crystal  symmetry  case  method  remark  result  experimental value
HfS4Sn  P3m1  substitutional Cl on the S site (site 2 of 4), 1-in-16 replacement  PBE+D3(BJ)  -  unit-cell parameter a 3.646 Å; cell length c 11.68 Å; mean distance between the dopant and its 3 nearest neighbours 2.740 Å; ΔV_atom/V_atom 0.796 %  -
AlGa3N3P  P3m1  -  PBEsol  -  unit-cell parameter a 3.318 Å; cell length c 11.08 Å  -
BaHf2O6Sr  I-42m  -  PBEsol  -  unit-cell parameter a 5.790 Å; cell length c 8.296 Å; density ρ 8.095 g/cc; mean nearest-neighbor separation 2.199 Å; minimum distance between any two atoms 2.073 Å  -
ordered AlAs0.5Sb0.5  P-4m2  -  PBEsol  -  unit-cell parameter a 4.188 Å; cell length c 5.931 Å  -
B19 IrMo  Pmma  -  PBE  -  unit-cell parameter a 4.456 Å; b-axis lattice constant 2.774 Å; cell length c 4.847 Å; density ρ 15.97 g/cc; mean nearest-neighbor separation 2.729 Å; minimum distance between any two atoms 2.729 Å  a = 4.429, b = 2.752, c = 4.804 Å (polycrystal, X-ray powder diffraction, on the paper's own axes)
LiNaNb2O6  R3  substitutional Ti on the Nb site (site 1 of 2), doped with 25% titanium  PBE  -  unit-cell parameter a 5.394 Å; cell length c 13.92 Å; mean distance between the dopant and its 3 nearest neighbours 1.875 Å; ΔV_atom/V_atom -0.543 %  -
ordered RuGe0.25Si0.75  R3  -  PBEsol  -  unit-cell parameter a 6.654 Å; cell length c 8.249 Å  -
Ge3Si3N8  Cc  Sb substituting for Ge (site 2 of 3), 1 in 6  PBEsol  -  unit-cell parameter a 8.168 Å; b-axis lattice constant 13.96 Å; cell length c 5.803 Å; mean distance between the dopant and its 4 nearest neighbours 2.049 Å; ΔV_atom/V_atom 3.210 %  -
Al3CoPtRu  P4mm  substitutional Au on the Ru site, 1-in-4 replacement  PBEsol  -  unit-cell parameter a 3.009 Å; cell length c 8.688 Å; mean distance between the dopant and its 14 nearest neighbours 2.787 Å; ΔV_atom/V_atom 1.541 %  -
Sn3GeO8  Immm  Sb substituting for Sn (site 1 of 2), 1 in 6  PBEsol  -  unit-cell parameter a 6.315 Å; b-axis lattice constant 6.674 Å; cell length c 6.660 Å; mean distance between the dopant and its 6 nearest neighbours 2.046 Å; ΔV_atom/V_atom 1.592 %  -
YSc2Al2N5  R3m  -  PBE  -  unit-cell parameter a 3.148 Å; cell length c 38.18 Å  -
As4CaMgZn4  P-1  -  PBEsol  -  unit-cell parameter a 4.085 Å; b-axis lattice constant 6.799 Å; cell length c 7.040 Å  -
CO6Si2  C2  -  PBEsol  -  unit-cell parameter a 7.565 Å; b-axis lattice constant 4.836 Å; cell length c 5.086 Å  -
Hf3S8Sn  P-3m1  -  PBE+D3(BJ)  -  unit-cell parameter a 3.621 Å; cell length c 23.10 Å  -
C15 Al2Ca  -  -  r2SCAN  -  unit-cell parameter a 7.986 Å  a = 8.02 Å (C15 Laves)
AlAsGaP  Pmm2  substitutional Zn on the Al site, 1-in-8 replacement  r2SCAN  -  unit-cell parameter a 3.928 Å; b-axis lattice constant 3.933 Å; cell length c 5.566 Å; mean distance between the dopant and its 4 nearest neighbours 2.398 Å; ΔV_atom/V_atom -0.239 %  -
BiSSb3Te5  R3m  substitutional As on the Te site (site 1 of 5), 1-in-20 replacement  PBE+D3(BJ)  -  unit-cell parameter a 4.205 Å; mean distance between the dopant and its 3 nearest neighbours 2.781 Å; ΔV_atom/V_atom -1.435 %  -
Co3Rh3Ru2  P3m1  substitutional Zn on the Rh site (site 1 of 3), doped with 16.7% zinc  PBEsol  -  unit-cell parameter a 2.633 Å; cell length c 16.60 Å; mean distance between the dopant and its 12 nearest neighbours 2.587 Å; ΔV_atom/V_atom -0.491 %  -
BiGa2Se4  P4/nnc  substitutional Al on the Ga site (site 1 of 2), 1-in-8 replacement  r2SCAN  -  unit-cell parameter a 7.877 Å; cell length c 12.61 Å; mean distance between the dopant and its 4 nearest neighbours 2.411 Å; ΔV_atom/V_atom -0.103 %  -
tin diselenide  -  2D sheet  PBEsol  -  unit-cell parameter a 3.804 Å; mean nearest-neighbor separation 2.710 Å; height difference Δz between the highest and lowest atoms 3.176 Å; average bond length from Sn to its 6 closest atoms 2.710 Å  -
C2TaV  I41/amd  -  PBEsol  -  unit-cell parameter a 4.315 Å; cell length c 8.564 Å  -
CTaTi  Imma  substitutional Sc on the Ta site, doped with 25% scandium  PBEsol  -  unit-cell parameter a 6.133 Å; b-axis lattice constant 6.172 Å; cell length c 8.589 Å; mean distance between the dopant and its 3 nearest neighbours 2.228 Å; ΔV_atom/V_atom 2.756 %  -
ordered InSe0.75S0.25  P3m1  substitutional Cd on the In site (site 1 of 4), 1-in-16 replacement  PBE+D3(BJ)  -  unit-cell parameter a 4.024 Å; cell length c 16.18 Å; mean distance between the dopant and its 4 nearest neighbours 2.674 Å; ΔV_atom/V_atom -0.509 %  -
LaSSbZn  P4/nmm  -  r2SCAN  -  unit-cell parameter a 4.629 Å; cell length c 9.566 Å  -
K2LiAlH6  R-3m  Pt substituting for Li, 1 in 4  PBE  -  unit-cell parameter a 5.684 Å; cell length c 27.67 Å; mean distance between the dopant and its 6 nearest neighbours 1.782 Å; ΔV_atom/V_atom 3.728 %  -
ordered GaTe0.25Se0.75  P3m1  -  PBE+D3(BJ)  -  unit-cell parameter a 3.853 Å; cell length c 16.11 Å  -
Cd2SeTe  P3m1  Sb substituting for Se, 1 in 9  r2SCAN  -  unit-cell parameter a 4.495 Å; cell length c 7.387 Å; mean distance between the dopant and its 4 nearest neighbours 2.755 Å; ΔV_atom/V_atom 0.892 %  -
Fe3GaN  Pm-3m  -  PBE  doubtful  unit-cell parameter a 3.719 Å; density ρ 8.111 g/cc; mean nearest-neighbor separation 2.014 Å; average bond length from Fe to its 2 closest atoms 1.860 Å  a = 3.797 Å (powder, X-ray diffraction)
Al2B2GaN5  R3m  substitutional C on the N site (site 3 of 5), doped with 6.67% carbon  PBE  -  unit-cell parameter a 2.948 Å; cell length c 36.31 Å; average distance from the dopant site to its nearest neighbor 1.530 Å; ΔV_atom/V_atom 1.178 %  -
Ag5Li3  P3m1  substitutional Zn on the Ag site (site 4 of 5), doped with 5% zinc  PBE  -  unit-cell parameter a 2.933 Å; cell length c 18.58 Å; mean distance between the dopant and its 12 nearest neighbours 2.889 Å; ΔV_atom/V_atom -0.676 %  -
niobium  -  vanadium at a substitutional site, 1-in-32 replacement  r2SCAN  -  unit-cell parameter a 3.294 Å; mean distance between the dopant and its 8 nearest neighbours 2.809 Å; ΔV_atom/V_atom -0.761 %  -
B20 manganese monosilicide  -  -  PBE  -  unit-cell parameter a 4.518 Å; density ρ 5.981 g/cc; mean nearest-neighbor separation 2.279 Å; minimum distance between any two atoms 2.279 Å  a = 4.548 Å (B20 (FeSi type)), density = 5.9 g/cm³ (cubic)